First-principles data

PtMn2Ta (P4/mmm, no. 123); r²SCAN; calculated band gap with spin-orbit coupling: 0.00 eV
ZnNb2Ta (P4/mmm, no. 123); r²SCAN; calculated band gap with spin-orbit coupling: 0.00 eV
Sn3NiNa3O8 (R-3m, no. 166); r2SCAN+U; calculated band gap with spin-orbit coupling: 0.00 eV
Ti4MnBi2 (I4/mcm); r²SCAN; calculated band gap with spin-orbit coupling: 0.00 eV; vs experiment: band gap 0 eV (a metal, no gap)
ZnAu3Cu6 (P21/m, no. 11); r²SCAN; calculated band gap with spin-orbit coupling: 0.00 eV
Co5RhTe12 (C2/m); HSE; calculated band gap with spin-orbit coupling: 0.00 eV
W2Nb5 (I4/mmm, no. 139); r²SCAN; calculated band gap with spin-orbit coupling: 0.00 eV
MgAl6O10 (Cm); HSE; calculated band gap with spin-orbit coupling: 3.84 eV
ZrHfGe2 (Pmc21, no. 26); r²SCAN; calculated band gap with spin-orbit coupling: 0.00 eV
Sn2RuMg (Cmcm, no. 63); r²SCAN; calculated band gap with spin-orbit coupling: 0.00 eV
Al2PuAmO6 (Cm); r²SCAN; calculated band gap with spin-orbit coupling: 0.00 eV
Au2KO4 (I41/a, no. 88); r²SCAN; calculated band gap with spin-orbit coupling: 0.00 eV
ullmannite-type PdSbSe; HSE; calculated band gap with spin-orbit coupling: 0.00 eV; vs experiment: PdSbSe (phase not stated): band gap 0 eV (a metal, no gap)
Sn12Pt4Sr (Im-3, no. 204); r²SCAN; calculated band gap with spin-orbit coupling: 0.00 eV
Y2NiIr4Ga3 (P-4m2); r²SCAN; calculated band gap with spin-orbit coupling: 0.00 eV
BiPtBa2N (P4/mmm, no. 123); HSE; calculated band gap with spin-orbit coupling: 0.00 eV
Au14CuSb (Amm2, no. 38); r²SCAN; calculated band gap with spin-orbit coupling: 0.00 eV
AgAu7Al2 (I4/mmm); r²SCAN; calculated band gap with spin-orbit coupling: 0.00 eV
Zn2Au2AgSc (P-3m1, no. 164); r²SCAN; calculated band gap with spin-orbit coupling: 0.00 eV
AgIrCa2N (P4/mmm, no. 123); r²SCAN; calculated band gap with spin-orbit coupling: 0.00 eV
CuAg2TeS4 (I-4, no. 82); r²SCAN; calculated band gap with spin-orbit coupling: 0.00 eV
Au2CuLa2 (C2/m, no. 12); r²SCAN; calculated band gap with spin-orbit coupling: 0.00 eV
La3IrIn3Si2 (P-62m); r²SCAN; calculated band gap with spin-orbit coupling: 0.00 eV
HgBHS (R3m, no. 160); HSE; calculated band gap with spin-orbit coupling: 0.00 eV